| crystal | space group | lab value | theory | result |
|---|---|---|---|---|
| HfNb₂Si₃Ge₃ | C2, monoclinic | - | r2SCAN+SOC | density of states within about 0.2 eV of the Fermi energy 0.221 states/eV per atom |
| calcium copper oxide (Ca₂CuO₃) | Immm, orthorhombic | volume = 12.56 Å³/atom (diffraction) | PET-OMat-S (machine-learned potential) | cell volume per atom 12.8 A^3/atom |